Simulation summary

Within r2SCAN, for the best-conducting or the mean polarisation, Na3IrB [P4/nmm] (remark: above a zero of ε1 at 3.22 eV that is too damped to count) is found to have a lowest plasmon energy for the electric field along the most conductive direction or averaged over directions of 8.50 eV.
ScCuBe4 [No. 65] was studied in phonons alone in r2SCAN, at 300 K, where its r2SCAN electron mean free path at 300 K equals 10.4 nm.
In experiments on VSi2 (P6422), the work function is 4.63 eV (photoemission in ultrahigh vacuum). Within DFT (r2SCAN), the (102) surface of VSi2 [F222] is found to have a work function φ of 4.8 eV.
TiNbAlB6 [P-6m2] (spin-orbit: if heavy) was studied in DFT (r2SCAN), where its ρph(300 K) along the best-conducting direction (r2SCAN, SOC-corrected where applicable) equals 12.19 uOhm cm, its ratio of worst-direction to best-direction resistivity in r2SCAN, after any SOC correction equals 2.07, its ρph(77 K) from Ziman's resistivity formula equals 0.77 uOhm cm, its r2SCAN phonon-limited temperature coefficient of resistivity α at 300 K with any correction for spin-orbit coupling equals 0.492 % per K, its Drude relaxation time at 300 K (r2SCAN, with any spin-orbit correction) equals 19.3 fs and its plasma energy ħω_p calculated with r2SCAN, including any SOC shift equals 4.15 eV.
LiCa2NiN2 [Pmmm] was studied in DFT (r2SCAN), where its rigidity modulus equals 46 GPa and its E equals 117 GPa.
BaB3C12N3H [P-6] was studied in DFT (r2SCAN), where its mean atomic volume equals 10 Å³/atom.
Within r2SCAN+U, Ag2BiNi3O8 [No. 212] is found to have a highest magnetic moment on any atom of 1.42 Bohr magnetons, a saturation magnetic polarisation Js of 0.21 T, an absolute value of the spin polarization at EF of 100 % and an E(lowest non-FM order) − E(FM) of 16 meV per magnetic atom.
Ba2SrWO6 [No. 148] was studied in hybrid DFT (HSE06), where its formation enthalpy equals -2.8 eV/atom.
half-Heusler ZrPtSn (111) was studied in DFT (r2SCAN), where its surface energy γ equals 1.7 J/m².
Within DFT (r2SCAN), Sc8O7 [No. 212] is found to have a bulk modulus K of 170 GPa.
Nb3O7F (001) [No. 59] was studied in DFT (r2SCAN), where its surface energy γ equals 0.8 J/m².
Ti3C2Se [No. 194] was studied in DFT (r2SCAN), where its total magnetic moment per atom equals 0.0 μB per atom.
Within DFT (r2SCAN), Rb2KAg9Au6 (11-21) [No. 191] is found to have a surface energy γ of 0.7 J/m².
Within r2SCAN+U, Cs7Cu7O12(O2)2 [No. 12] is found to have a mean atomic volume of 24 Å³/atom.
HgBe4I10 [I-4] was studied in Boltzmann equation in the hybrid HSE06, where its κC/(κP + κC) at 300 K (phonon BTE, HSE06) equals 24.00 %, its anisotropy factor κ_lat(max)/κ_lat(min) at T = 300 K from the BTE with the HSE06 hybrid functional equals 1.48, its lattice contribution to the thermal conductivity at 300 K, minimized over direction (Boltzmann equation, HSE06 hybrid functional) equals 0.16 W/mK, its mean relative phonon linewidth at 300 K (BTE, HSE06) equals 3.90 % and its orientation-averaged phonon thermal conductivity at 300 K calculated with the HSE06 hybrid functional equals 0.19 W/mK.
Ga(SeO4)F [No. 15] was studied in G0W0 with spin-orbit coupling, where its calculated Eg equals 6.5 eV.